Calculated properties

crystal, symmetry, case, method, remark, maximum zone-center phonon frequency (no LO-TO splitting) [cm^-1], measured
LiCa2SbO, P4/mmm, -, MACE-MPA-0 (machine-learned potential), without LO-TO splitting, 311, -
LiCu6Ge, P-6m2, -, MACE-MPA-0 (machine-learned potential), without LO-TO splitting, 388, -
ZrZnPb2, P4/mmm, under 1.5 GPa, DFT-PBEsol, without LO-TO splitting, 167, -
ordered Mg0.75Zn0.25O, R-3m, [1-100] axis strained uniaxially by -1.6%, DFT-PBEsol, without LO-TO splitting, 657, -
ordered Cd0.6Zn0.4Te, R3m, [11-20] axis strained uniaxially by +1.5%, Stillinger-Weber (force field), without LO-TO splitting, 265, -
wurtzite carborundum, -, -, DFT-PBEsol, without LO-TO splitting, 826, "SiC (3C (zinc blende), F-43m): highest zone-centre phonon = 797.5 cm⁻¹ (292 K, FTIR reflectance)"
ordered KSe0.75S0.25, P3m1, -, DFT-PBEsol, without LO-TO splitting, 354, -
C54 TiSi2, Fddd, "+2.4% uniaxial strain along [100], other dimensions held", DFT-PBEsol, without LO-TO splitting, 426, -
Ga2Al2N3P, Cmm2, -, DFT-PBEsol, without LO-TO splitting, 597, -
Li2BeSiSe4, I-4, -, PET-OMAD-S (machine-learned potential), without LO-TO splitting, 491, -
Mg2SnPbPAs3, P1, -, DFT-PBEsol, without LO-TO splitting, 335, -
Al8P4As3Sb, P3m1, -1.5% uniaxial strain along [11-20], DFT-PBEsol, without LO-TO splitting, 456, -
Ge3SeTe2, P3m1, "ε_biax = +2.4% in the (0001) plane, all other strains zero", DFT (LDA), without LO-TO splitting, 180, -
titanium digermanide (TiGe2), P6222, -, SevenNet-l3i5 (machine-learned potential), without LO-TO splitting, 279, -
In4P2AsSb, P3m1, -, DFT-PBEsol, without LO-TO splitting, 310, -
YBS3, C2/m, -, DFT-PBEsol, without LO-TO splitting, 686, -
Cu5Ge, C2/m, -, PET-OMat-S (machine-learned potential), without LO-TO splitting, 218, -
Ca2PtAuP2, P-6m2, +1.5% biaxial strain parallel to (001), DFT-PBEsol, without LO-TO splitting, 313, -
LuMg5Pd3Zn3, Imm2, -, DFT-PBEsol, without LO-TO splitting, 276, -
AuNbF6, Fm-3m, -, SevenNet-l3i5+D3(BJ) (machine-learned potential), without LO-TO splitting, 650, -
TiNbVBi, I4/mmm, -, PET-OMAD-S (machine-learned potential), without LO-TO splitting, 238, -
VPd2, Immm, [001] axis strained uniaxially by -0.8%, DFT-HSE06, without LO-TO splitting, 231, -
CoIr3Sb4Te4, R3, "+2.4% biaxial strain in the (0001) plane, other dimensions held", DFT-HSE06, without LO-TO splitting, 229, -
A15 Ta3Au, Pm-3n, "ε_biax = +1% in the (001) plane, all other strains zero", EAM (force field), without LO-TO splitting, 194, -
monoclinic copper germanium sulphide, -, +1.5% biaxial strain parallel to (010), DFT-r2SCAN, without LO-TO splitting, 389, -
Y6Pd2LiZn3, I4mm, keeping the Y6Pd2LiAg3 lattice, DFT-r2SCAN, without LO-TO splitting, 333, -
MgZrAuZn, F-43m, -, PBEsol+SOC, without LO-TO splitting, 250, -
AuGaS2, I-42d, on the lattice of AgGaS2, DFT-r2SCAN, without LO-TO splitting, 346, -
Tl2SiCl6, Fm-3m, -, N12, without LO-TO splitting, 410, -
BaMg2PAs, P3m1, -, DFT-r2SCAN, without LO-TO splitting, 304, -
elemental selenium (Se), C2/m, under 1 GPa, rVV10, without LO-TO splitting, 206, "Se (chain-structured selenium, P3121) at ambient pressure: highest zone-centre phonon = 236 cm⁻¹ (powder, Raman spectroscopy)"
Zr2TaSiC4, P3m1, +3% biaxial strain in the (11-20) plane, DFT-r2SCAN, without LO-TO splitting, 704, -